GeSi₂ [P-3m1, no. 164], Ga at the Si position (next to 1 Ge and 3 Si), -1.2% (0001) biaxial strain ({111} of the parent cubic lattice), 1 out of 36 replaced; PBE; energy of substitution: 0.2 eV
C₆Si₅Sn [C2, no. 5]; r2SCAN; theoretical max. energy gap near E_F: 1.738 eV; theoretical energy gap between occupied and unoccupied states: 1.738 eV
half-Heusler FeSbTa [F-43m, no. 216], (110) surface, 18.9 Å slab; WC (remark: doubtful: it includes the strain energy of another functional's geometry); surface energy: 2.4 J/m^2
kotulskite (PdTe) [P63/mmc], Ag substituting for Pd, 1 in 16; WC (remark: doubtful: it includes the strain energy of another functional's geometry); energy of substitution: 0.8 eV
tetragonal Bi₂Pd; PET-OMat-S (machine-learned potential); E_f: -0.2 eV per atom
ZrTi2N3 [C2/m], Nb substituting for Zr, 1 in 5; PBE; density of states within about 0.4 eV of the Fermi energy: 0.435 states/eV per atom
MoNbSe₄ [P-6m2, no. 187], Cr at the Mo position, 1 out of 4; rev-vdW-DF2 (remark: doubtful); energy of substitution: 0.8 eV
HfSe₆SnZr [P3m1, no. 156], Br at the Se position (site 1 of 6), 1 out of 24; PBE+D3(BJ); energy of substitution: -0.5 eV
CaC2-II [C2/c]; PBEsol; shortest interatomic distance: 1.261 Å
rock-salt cadmium(II) sulfide, neutral Cd self-interstitial, supercell of 32 atoms, under sulfur-rich conditions; PBEsol; defect formation enthalpy ΔH_f: 3.2 eV
ScInAlGaO6 [R3]; r2SCAN (remark: doubtful: it includes the strain energy of another functional's geometry); alloy formation enthalpy from the R3 parent compounds ScInGa₂O₆ and ScInAl₂O₆: -0.311 meV atom⁻¹
CaCd2C3N6 [C2/m]; MACE-MPA-0 (machine-learned potential); v_t (polycrystal): 2.519 km/s; Θ_D (elastic): 349.2 K
GeSiO4 [C2221], (110) surface, 15.0 Å film; r2SCAN; surface energy: 1.1 J/m^2
CdMgO₃Zn [Imm2, no. 44], neutral Cd monovacancy, 30-atom cell, chemical potentials of the pure elements; MACE-MPA-0 (machine-learned potential); defect formation enthalpy ΔH_f: 3.6 eV
AlCTaTi [R3m, no. 160], (11-20) surface, 9.2 Å slab; PET-MAD-S 1.6 (machine-learned potential); surface energy: 2.8 J/m^2
C₄Ta₃Zr [Pm-3m, no. 221], neutral Ta monovacancy, 32-atom cell, chemical potentials of the pure elements; PET-OMat-S (machine-learned potential); defect formation enthalpy ΔH_f: 4.5 eV
VPtSi [F-43m], (110) surface, 8.2 Å film; PBE; mean nearest-neighbour distance: 2.465 Å; vertical distance between the film's topmost and bottommost nuclei: 6.287 Å; shortest interatomic distance: 2.385 Å
chalcopyrite zinc silicon diarsenide; r2SCAN; second-order elastic constant C44: 63.46 GPa; Poisson's ratio (Hill): 0.239; longitudinal wave velocity of the polycrystalline aggregate: 5.487 km/s; v_t (polycrystal): 3.215 km/s; Θ_D (elastic): 381.8 K [experiment: Debye temperature 347 K (calorimetric, specific heat)]
zinc tin trioxide [C2/m, no. 12]; SCAN; E_f: -1.8 eV per atom
Ga2TeSe [P-6m2], P substituting for Te, 1 in 8; PBE+D3(BJ) (remark: doubtful: the moment doesn't fit the electron count, so bands are partly filled on this k-mesh); net spin magnetisation per cell: 0.558 μ_B; largest single-site spin moment (m_max): 0.044 μ_B
AlInN₃Y [P3m1, no. 156], Zn at the Al position, 1 out of 9; r2SCAN (remark: doubtful: the moment doesn't fit the electron count, so bands are partly filled on this k-mesh); net spin magnetisation per cell: 0.668 μ_B; largest single-site spin moment (m_max): 0.062 μ_B
magnesium monoxide, (001) surface, 6.3 Å slab; PBE; surface energy: 1.0 J/m^2 [experiment: surface energy 1.2 J/m² (rock-salt, (001) face)]
Ge₃SSeTe [P3m1, no. 156], two-dimensional crystal, layer count 1; LDA (remark: doubtful); IP: 5.7 eV
zinc monoselenide, thin (110)-oriented layer, approximately 12 Å thick, with Te on the outermost Se sites; PBEsol; theoretical E_g (direct): 1.366 eV
Al₂Ru [P-3m1, no. 164], (10-10) surface, 19.8 Å slab; PBEsol; mean nearest-neighbour distance: 2.515 Å; vertical distance between the film's topmost and bottommost nuclei: 18.69 Å; shortest interatomic distance: 2.462 Å
AgSe [F-43m, no. 216]; PBEsol; density of states within about 0.2 eV of the Fermi energy: 0.928 states/eV per atom; mean Fermi velocity ⟨v_F⟩: 4.862 10⁵ m/s
Al₆As₃P₂Sb [Cm, no. 8]; r2SCAN (remark: doubtful); electron effective mass m*: 0.33 m_0
Mo₃N₆WZr₂ [Cm, no. 8]; PET-MAD-S 1.6 (machine-learned potential); Hill-averaged shear modulus G_H: 142.1 GPa; VRH-averaged elastic modulus E: 360.8 GPa; highest phonon frequency at q = 0 for the cell used in the calculation: 548.5 cm⁻¹; alloy formation enthalpy from the Cmc21 parent compounds ZrMo₂N₃ and ZrW₂N₃: -2.048 meV atom⁻¹; Poisson's ratio (Hill): 0.269; longitudinal wave velocity of the polycrystalline aggregate: 6.918 km/s
Li₂NbO₆Ta [R3, no. 146], neutral Ta-on-Nb antisite defect, simulation box of 40 atoms; PBE0@PBE; theoretical max. energy gap near E_F: 6.178 eV; theoretical energy gap between occupied and unoccupied states: 6.178 eV
B₂C₂Y [P4/mbm, no. 127], neutral B monovacancy, 40-atom cell, chemical potentials of the pure elements; r2SCAN; defect formation enthalpy ΔH_f: 2.6 eV
Nowotny–Juza lithium zinc arsenide; HSE06@PBE; theoretical energy band gap: 1.3 eV [experiment: band gap 1.5 eV (direct)]
W2Mo3N5 [P-6m2], neutral W-on-Mo antisite (site 1 of 2), 40-atom cell, from the pure elements; PBEsol; defect formation enthalpy ΔH_f: 0.4 eV